Computed values

- Zn3HgS2Se2 [Pmm2]: LDA (remark: doubtful: it includes the strain energy of another functional's geometry) ΔHf -0.62 eV/atom
- Fe3Rh [R-3m]: LDA average volume per atom 11.6 Å³/atom
- ordered Sn0.5Ge0.5 [P2/c]: PBE (remark: doubtful) average electron speed at the Fermi level 9.879 10⁵ m/s
- theta-Al2O3, +3% uniaxial strain parallel to [010]: PBE (remark: doubtful) directional harmonic mean hole mass ⟨1/mh*⟩⁻¹ 5.138 m_0
- Sn4SSe2Te [C2/m]: PBEsol average volume per atom 26.6 Å³/atom
- ordered Na0.8Li0.2Br [I4/mmm], +0.5% uniaxial strain parallel to [001]: HSEsol theoretical min. direct gap 5.117 eV
- Pd-Au-Sn compound PdAuSn8 [C222], (001) biaxial strain, ε = -0.75%: r2SCAN average volume per atom 24.6 Å³/atom
- VGeSi [F222], (010) biaxial strain, ε = +2.4%: PET-OMat-S (machine-learned potential) average volume per atom 14.3 Å³/atom
- Fe2PtPdNi8 [Pm], -4.5% uniaxial strain along [001]: PBE N(E) within ~0.4 eV of EF 1.091 states/eV per atom, degree of spin polarisation around EF -55.10 %, max. atomic spin moment ms 2.939 μ_B, strain energy per atom 13.39 meV per atom, uniaxial tensile stress (negative in compression) -7.438 GPa
- silver aluminum telluride AgAlTe2 [P-3m1], (0001) biaxial strain, ε = +3%: PBEsol average volume per atom 25.1 Å³/atom; vs experiment: unstrained AgAlTe2 (I-42d): volume 29.31 Å³/atom (diffraction)
- Mn-Fe-Pt compound MnFePt6 [P4/mmm]: MACE-MPA-0 (machine-learned potential) G_VRH 91.17 GPa, Young's modulus (Voigt–Reuss–Hill average) 242.5 GPa, elastic stiffness c11 329.9 GPa, elastic stiffness c12 192.5 GPa, elastic stiffness c13 192.4 GPa, elastic stiffness c33 325.4 GPa
- hafnium tantalum niobium carbide HfTaNb2C4 [Cmmm], pressurized to 4.5 GPa: MS2 N(E) within ~0.2 eV of EF 0.314 states/eV per atom
- In4GaAlAs6 [Cm]: PET-MAD-S 1.6 (machine-learned potential) G_VRH 29.77 GPa, Young's modulus (Voigt–Reuss–Hill average) 76.43 GPa, Poisson's ratio (Hill) 0.284, Vickers hardness (empirical model) 4.496 GPa, aggregate compressional wave velocity VP 4.329 km s⁻¹, polycrystalline shear wave velocity 2.380 km s⁻¹
- HfTa2Ge6 [C222], -3% biaxial strain in the (100) plane: optB88-vdW N(E) within ~0.2 eV of EF 0.260 states/eV per atom
- molybdenum telluride MoTe2, freestanding sheet, +4.8% uniaxial strain along the shortest lattice vector: PBE theoretical min. direct gap 0.864 eV
- 2H-WSe2 [P6_3/mmc], (0001) biaxial strain, ε∥ = +1.5%, ε⊥ = 0: GFN1-xTB (tight binding) theoretical min. direct gap 1.763 eV; vs experiment: unstrained WSe2 (P63/mmc): smallest direct gap 1.62 eV (300 K, piezoreflectance)
- Ru-Rh-Co-Al compound Ru3RhCo2Al6 [Cm]: PW91 (remark: doubtful) N(E) within ~0.4 eV of EF 0.457 states/eV per atom
- BaMg2Bi2 [P-3m1], +2.4% uniaxial strain along [0001], other dimensions held: LDA average distance from each atom to its closest neighbor 3.056 angstrom, minimum first-shell coordination distance d_min of Bi 2.934 angstrom, maximum first-shell bond length around bismuth 2.964 angstrom
- Li2AuCuCd4 [R3m]: PET-OMAD-S (machine-learned potential) average volume per atom 16.9 Å³/atom
- FeAsCl [Pmn2_1], pressurized to 5 GPa: PBEsol lowest q = 0 optical phonon frequency ν_opt (minus sign if imaginary) 140.9 1/cm
- Co-Ni-Cu compound CoNiCu [Imm2], (100) biaxial strain, ε = -1.5%: PBE net magnetic moment μ 0.76 Bohr magnetons per atom
- aluminum nitride AlN, (0001) biaxial strain, ε = -0.8%: SevenNet-l3i5 (machine-learned potential) average volume per atom 10.5 Å³/atom; vs experiment: unstrained AlN (P63mc): volume 10.43 Å³/atom (diffraction)
- hafnium tin oxide Hf3SnO8 [P-4m2]: r2SCAN theoretical bandgap energy 3.28 eV
- MoCo2Al [Fm-3m], -3% uniaxial strain along [001]: LDA net magnetic moment μ 0.39 Bohr magnetons per atom